When half-Heusler TiCoSb (-3% uniaxial strain along [110]) is calculated with HSE06, the theoretical smallest valence-to-conduction band gap at the same k-point is 2.300 eV.
As measured, unstrained ZnSnSb2 (I-42d) has a band gap of 0.4 eV. When ZnSnSb2 (space group I-42d) (+1.5% biaxial strain in the (110) plane) is calculated with HISS, the theoretical smallest valence-to-conduction band gap at the same k-point is 0.646 eV, the ΔE vs. the undeformed cell is 4.753 meV/atom and the direction-averaged in-plane stress σ_ip (positive for tension) is 1.616 GPa.
We ran LDA on MgHgZnS3 (space group Pmm2, no. 25) and found that its theoretical smallest valence-to-conduction band gap at the same k-point is 0.857 eV.
We ran PBEsol on Sr3Ag2Mg2P4 (space group P-3m1, no. 164) (+2% biaxial strain in the (10-10) plane, other dimensions held) and found that its theoretical smallest valence-to-conduction band gap at the same k-point is 0.387 eV.